DFT results

Task: estimate the r2SCAN meta-GGA result for Ag3Hg2Zr3 (No. 25).
Answer: calculated energy band gap 0.00 eV

Task: estimate the AM05 result for ordered CoHg0.5Cd0.5 (No. 225) (remark: not the ground state).
Answer: calculated energy band gap 0.00 eV

Task: estimate the HSE06@PBE result for O8Si3W (No. 5) (uniaxial strain ∥ [001]: +2%, transverse dimensions constant).
Answer: calculated energy band gap 2.63 eV

Task: estimate the PBE0 result for HfO6Pb2Ti (No. 99).
Answer: calculated energy band gap 4.49 eV

Task: estimate the GW (G0W0@PBE) result for cubic CaTiO3 (Pm-3m).
Answer: calculated energy band gap 3.40 eV
Experiment gives CaTiO3 (Pnma) a band gap of 3.4 eV.

Task: estimate the GW (G0W0@LDA) result for 2H-S2Sn (+1.6% biaxial strain in (0001), no Poisson relaxation).
Answer: calculated energy band gap 1.92 eV
Experimentally, unstrained S2Sn (hexagonal, P-3m1) has a band gap of 2.3 eV.

Q: What does PW91 give for AlLi2Rh (No. 216) (keeping the Li2RhGa lattice)?
A: The calculated energy band gap is 0.00 eV.

Q: What does r2SCAN meta-GGA give for MgO4SnZn2 (No. 156)?
A: The calculated energy band gap is 0.00 eV.

Q: What does DFT (PBEsol) give for CuRh (No. 187) (+2% (0001) biaxial strain)?
A: The calculated energy band gap is 0.00 eV.

Task: estimate the HSE06 hybrid DFT result for cubic BaTiO3 (Pm-3m).
Answer: calculated energy band gap 3.12 eV
In the lab, it shows a band gap of 3.41 eV (thermal gap from high-temperature equilibrium conductivity (above 600 C), conductivity minimum vs PO2).

Q: What does r2SCAN meta-GGA give for AlO3Y (No. 74) (-1.5% uniaxial strain parallel to [100])?
A: The calculated energy band gap is 4.97 eV.

Task: estimate the rev-vdW-DF2 result for hexagonal BN (+2% biaxial strain in (0001), no Poisson relaxation).
Answer: calculated energy band gap 3.31 eV
In experiments on unstrained BN (hexagonal, P63/mmc), the band gap is 6.4 eV (approximate).

Task: estimate the DFT (PBEsol) result for AgPt2Zn (No. 47).
Answer: calculated energy band gap 0.00 eV

Q: What does HSE06 hybrid DFT give for Cl4K2Pd (No. 123) (+2.4% (100) biaxial strain)?
A: The calculated energy band gap is 2.77 eV.
As measured, unstrained Cl4K2Pd (P4/mmm) has an optical gap of 1.83 eV (single crystal, 8 K, optical absorption).

Q: What does PBE+U+D3(BJ) give for Cu2GaInO4 (No. 164)?
A: The calculated energy band gap is 1.14 eV.

Q: What does r2SCAN meta-GGA give for L12-ordered Fe3Pt (+2% (001) biaxial strain)?
A: The calculated energy band gap is 0.00 eV.

Task: estimate the r2SCAN+D3(BJ) result for AlB2Sb3 (P-3m1).
Answer: calculated energy band gap 0.00 eV

Q: What does GW (G0W0@PBE) give for tetragonal O3PbTi (No. 99) (-2.4% (001) biaxial strain)?
A: The calculated energy band gap is 3.38 eV.

Task: estimate the vdW-DF-C09 result for L10 FePd (P4/mmm) (no spin).
Answer: calculated energy band gap 0.00 eV

Q: What does HSE06 hybrid DFT give for a 2D form of Ge2S5SbSc (uniaxial strain of +2% parallel to the shortest primitive vector)?
A: The calculated energy band gap is 1.18 eV.

Task: estimate the PBE0@PBE result for Ba3GaO7P (No. 186).
Answer: calculated energy band gap 5.65 eV

Q: What does PBE+D3 give for S3Sb2 (No. 166) (-0.5% (0001) biaxial strain)?
A: The calculated energy band gap is 0.23 eV.
In the lab, unstrained S3Sb2 (Pnma) shows a band gap of 1.7 eV (0 K).

Task: estimate the HSE06 hybrid DFT result for zircon-type ScPO4 (I41/amd) (+1.5% uniaxial strain along [110]).
Answer: calculated energy band gap 6.75 eV
Experimentally, unstrained ScPO4 (I41/amd) has an optical gap of 7.5 eV (powder, exciton peak in VUV luminescence excitation spectrum).

Q: What does HSE06 hybrid DFT give for CdGeAs2 (Aem2)?
A: The calculated energy band gap is 0.00 eV.
Measurements on CdGeAs2 (I-42d) find a band gap of 0.53 eV.